Within rev-vdW-DF2, CuFeSeTe (Pmm2) (ε_biax = +1.6% in the (001) plane) is found to have a longest Se–neighbour distance in the first coordination sphere of 2.431 Å and an εzz (z normal to the (001) plane) of -1.436 %.

Within DFT (PBEsol), B2CTe (P3m1) is found to have a N(E) within ~0.2 eV of EF of 0.236 states/eV per atom and an average Fermi velocity of 6.192 10⁵ m/s.

Experiment gives Ge2SSe (alloy, Pnma) a band gap of 1.28 eV (optical absorption). Ge2SSe (R-3m) was studied in hybrid DFT (HSE06) (remark: doubtful: the step to a band edge, which was taken from another method's bands, may not hold here), where its computed bandgap equals 0.00 eV.

HfSSe (C2/m) (4.5 GPa) was studied in rev-vdW-DF2, where its cell volume per atom equals 21.6 Å³/atom.

Within PBE+D3(BJ), NbWMo2Se8 (P3m1) (at 4 GPa) is found to have a volumetric change of -6.059 %.

Within SCAN, Pb2SO5 (C2/m) (remark: doubtful) is found to have a mh* (harmonic average over directions) of 1.682 m_e.

FeCoCu (P3m1) was studied in DFT (PBEsol) (remark: doubtful), where its net spin moment equals 1.18 Bohr magnetons per atom.

ordered Ta0.2Nb0.8N (Cm) (ε_biax = -3% in the (001) plane) was studied in DFT (r2SCAN), where its N(E) within ~0.2 eV of EF equals 0.076 states/eV per atom, its energy relative to the unstrained structure equals 47.78 meV per atom and its average in-plane stress (tensile positive) equals -24.50 GPa.

LaCeBr6 (P-6) (+3% uniaxial deformation along [0001]) was studied in hybrid DFT (HSE06), where its net spin moment equals 0.12 Bohr magnetons per atom.

AlB5N6 (P-62m) was studied in DFT (LDA), where its CBM effective mass equals 0.93 m_e.

In experiments on La3Re2O10 (C2/m), a = 7.901, b = 7.866, c = 7.115 Å (structure determination, on the paper's own axes). La3Re2O10 (C2/m) (-0.75% biaxial strain in the (001) plane) was studied in DFT (PBE), where its unit-cell edge length a equals 7.883 Å, its unit-cell parameter b equals 7.810 Å, its unit-cell parameter c equals 7.283 Å, its crystal density equals 7.730 g/cm3, its mean nearest-neighbor separation equals 2.035 Å and its smallest first-neighbour distance of oxygen equals 1.889 Å.

ordered CdS0.5Se0.5 (P-6m2) (ε_biax = +2.4% in the (0001) plane) was studied in hybrid DFT (HSE06), where its computed bandgap equals 0.61 eV.

Within PET-OMAD-S (machine-learned potential), InGaZnO4 (R3m) (+2% biaxial (0001) strain at constant perpendicular cell length) is found to have an energy relative to the unstrained structure of 10.43 meV per atom and an average in-plane stress (tensile positive) of 6.836 GPa.

Within DFT (PBE), a sheet of MgBi2Se4 is found to have a valence band maximum below the vacuum level of 4.88 eV.

HfZrCo6B (P4mm) (-3.6% biaxial strain in the (100) plane, other dimensions held) was studied in DFT (PBE), where its net spin moment equals 0.28 Bohr magnetons per atom.

Within PET-OMat-S (machine-learned potential), ordered Ta0.5Nb0.5C (P-6) (10 GPa) is found to have a cell volume per atom of 11.9 Å³/atom.